{"compound": "krypton", "space_group": "Fm-3m", "system": "at a pressure of 4.5 GPa", "measured": "Kr (solid, Fm-3m) at ambient pressure: electron mass 0.5 m_e (from Wannier series of methyl iodide impurity, impurity absorption spectra)", "method": "rVV10", "mean electron effective mass [electron masses]": 0.35}
{"compound": "C4H5BrN2O", "space_group": "P-1", "system": "at a pressure of 3 GPa", "measured": "C4H5BrN2O (P-1) at ambient pressure: volume 11.53 Å³/atom (293 K, diffraction)", "method": "r2SCAN+D3(BJ)", "volume [Å³ per atom]": 9.3}
{"compound": "PdNb2Se6", "space_group": "C2/m", "system": "-1% biaxial strain in the (100) plane", "method": "DFT-r2SCAN", "calculated band gap [eV]": 0.00}
{"compound": "thulium silver telluride TmAgTe2", "space_group": "R-3m", "method": "MACE-MPA-0 (machine-learned potential)", "lowest optical phonon at the zone centre (negative if imaginary) [cm⁻¹]": 25.11}
{"compound": "scheelite-type CaMoO4", "space_group": "I41/a", "system": "+4.5% shear strain between [110] and [001]", "method": "vdW-DF2", "hole mass (harmonic mean over directions) [m_e]": 2.369, "energy relative to the unstrained cell [meV/atom]": 2.996, "shear stress [GPa]": 1.524}
{"compound": "Co5Cu2Al7 intermetallic", "space_group": "P4/mmm", "method": "MACE-MPA-0 (machine-learned potential)", "formation energy [eV per atom]": -0.50}
{"compound": "magnesium hafnium bismuth oxide Mg2HfBiO6", "space_group": "R3", "system": "(0001) in-plane biaxial strain of +2.4%", "method": "DFT-PBEsol", "volume [Å³ per atom]": 12.3}
{"compound": "yttrium indium lead oxide YInPb2O7", "space_group": "Imma", "method": "DFT-r2SCAN", "formation energy [eV per atom]": -1.77}